{"formula": "hexagonal ZrHfN2", "sg": "P-6m2, no. 187", "case": "keeping the HfTiN2 lattice", "xc": "GGA-PBE", "remark": "doubtful", "avg. Fermi velocity vF [10⁵ m/s]": 5.229}
{"formula": "body-centered cubic Au", "xc": "AM05", "avg. Fermi velocity vF [10⁵ m/s]": 14.07}
{"formula": "hexagonal ZrN", "sg": "P6_3/mmc, no. 194", "xc": "r²SCAN", "remark": "doubtful", "avg. Fermi velocity vF [10⁵ m/s]": 4.645}
{"formula": "L12 InAg3", "xc": "r2SCAN+D4", "avg. Fermi velocity vF [10⁵ m/s]": 12.77}
{"formula": "rhombohedral Ga2NSb", "sg": "R3m, no. 160", "xc": "GGA-PBE", "remark": "doubtful", "avg. Fermi velocity vF [10⁵ m/s]": 5.344}
{"formula": "cubic TiCo", "sg": "Pm-3m, no. 221", "case": "6 GPa", "xc": "r²SCAN", "remark": "doubtful", "avg. Fermi velocity vF [10⁵ m/s]": 3.101}
{"formula": "hexagonal MnTe", "sg": "P6_3/mmc, no. 194", "case": "-0.5% biaxial strain parallel to (0001)", "xc": "GGA-PBEsol", "avg. Fermi velocity vF [10⁵ m/s]": 3.157, "highest spin moment of any atom [μ_B]": 3.557, "E(ε) − E(0) [meV/atom]": 0.431, "mean biaxial stress (tension positive) [GPa]": -0.357, "experiment": "MnTe (P63/mmc): ordered moment = 4.62 μB (for Mn, at 2 K, by neutron diffraction, on a single crystal)"}
{"formula": "In2NP", "sg": "P-6m2", "xc": "PBE+D3(BJ)", "avg. Fermi velocity vF [10⁵ m/s]": 2.268}
{"formula": "trigonal MoWN2", "sg": "P3m1, no. 156", "case": "+1.5% biaxial strain parallel to (10-10)", "xc": "GGA-PBE", "remark": "doubtful: the k-mesh, or the interpolation on it, may be too coarse", "avg. Fermi velocity vF [10⁵ m/s]": 3.477}
{"formula": "tetragonal Sn2MgCa", "sg": "P4/mmm, no. 123", "case": "keeping the CaZnSn2 lattice", "xc": "optB88-vdW", "remark": "doubtful", "avg. Fermi velocity vF [10⁵ m/s]": 6.843}
{"formula": "tetragonal ThSi2", "sg": "I4/mmm, no. 139", "xc": "r²SCAN", "avg. Fermi velocity vF [10⁵ m/s]": 6.313, "energy difference ΔE with respect to the I41/amd phase [meV/atom]": 380.8}
{"formula": "cubic AuPt3", "sg": "Pm-3m, no. 221", "case": "keeping the Fe3Au lattice", "xc": "WC", "avg. Fermi velocity vF [10⁵ m/s]": 4.845}
{"formula": "CsCl-type GdCd", "sg": "Pm-3m", "case": "on the lattice of GdMg", "xc": "GGA-PBEsol", "avg. Fermi velocity vF [10⁵ m/s]": 2.695, "highest spin moment of any atom [μ_B]": 6.934}
{"formula": "γ-TiH", "sg": "P4_2/mmc, no. 131", "case": "-2.4% biaxial strain parallel to (001)", "xc": "WC", "avg. Fermi velocity vF [10⁵ m/s]": 2.540, "mean biaxial stress (tension positive) [GPa]": -5.192}
{"formula": "AlB2-type HoB2", "xc": "WC", "avg. Fermi velocity vF [10⁵ m/s]": 0.513, "highest spin moment of any atom [μ_B]": 3.781}
{"formula": "Ti3Hg", "sg": "Pm-3m", "xc": "DFT-LDA", "remark": "doubtful", "avg. Fermi velocity vF [10⁵ m/s]": 2.532}
{"formula": "L10 CuNi", "sg": "P4/mmm, no. 123", "xc": "WC", "avg. Fermi velocity vF [10⁵ m/s]": 2.554}
{"formula": "Nb3Sn", "sg": "Pm-3m", "case": "-0.5% biaxial strain in the (111) plane", "xc": "r²SCAN", "remark": "doubtful", "avg. Fermi velocity vF [10⁵ m/s]": 3.062}
{"formula": "cubic PbCa3", "sg": "Pm-3m, no. 221", "case": "under uniaxial strain of +0.8% in the [001] direction", "xc": "GGA-PBEsol", "avg. Fermi velocity vF [10⁵ m/s]": 2.469, "E(ε) − E(0) [meV/atom]": 0.273, "uniaxial stress (tension positive) [GPa]": 0.361}
{"formula": "tetragonal GaAuO2", "sg": "P4mm, no. 99", "xc": "PBE+D3(BJ)", "avg. Fermi velocity vF [10⁵ m/s]": 2.212}
{"formula": "Ag", "sg": "Im-3m", "xc": "GGA-PBE", "avg. Fermi velocity vF [10⁵ m/s]": 13.63, "elastic modulus C11 [GPa]": 82.10, "elastic modulus C12 [GPa]": 90.76, "elastic modulus C44 [GPa]": 52.56}
{"formula": "trigonal AlGaNAs", "sg": "P3m1, no. 156", "xc": "PBE+D3", "avg. Fermi velocity vF [10⁵ m/s]": 3.881}
{"formula": "trigonal LaKH2", "sg": "P-3m1, no. 164", "xc": "GGA-PBEsol", "avg. Fermi velocity vF [10⁵ m/s]": 2.781}
{"formula": "rhombohedral MnCo", "sg": "R-3m, no. 166", "xc": "WC", "avg. Fermi velocity vF [10⁵ m/s]": 3.197}